First-principles data

compound & symmetry & functional & V/N [Å³ per atom] & experimental value \\
\hline
tin(II) selenide & Cmcm, No. 63 & HSEsol & 25.6 & SnSe (Fm-3m): volume 27.27 Å³/atom (diffraction) \\
AgLuTe$_2$ & P$\bar{3}$m1, No. 164 & r2SCAN+rVV10 & 27.4 & - \\
Cs2AgZrF8 & P4/m & r2SCAN & 19.2 & - \\
Rb(HF)F·H$_2$O & Cc, No. 9 & r2SCAN+rVV10 & 11.5 & - \\